Calculated properties

CaYPt$_4$Ga$_2$ in P$\bar{6}$m2, No. 187
functional: N12
formation energy: -0.87 eV atom⁻¹

cubic potassium tantalate, +0.75% (110) biaxial strain
functional: WC
theoretical band-gap energy: 1.95 eV
observed: unstrained KTaO3 (cubic perovskite, Pm-3m): band gap 3.57 eV (electroreflectance)

ordered Cd$_{0.5}$Zn$_{0.5}$S$_{0.75}$Se$_{0.25}$ in P3m1, No. 156
functional: PET-OMat-S (machine-learned potential)
remark: without LO-TO splitting
highest Γ-point phonon frequency: 317 cm^-1

beryllium telluride in F$\bar{4}$3m, No. 216
functional: r2SCAN meta-GGA
lattice parameter a: 5.657 Å
mass per unit volume: 5.011 g/cm3
average nearest-neighbor distance: 2.450 Å
mean separation ⟨d⟩ between beryllium and its 4 closest neighbors: 2.450 Å
observed: a = 5.627 Å (zincblende), density 5.09 g/cm³ (zincblende, calculated density)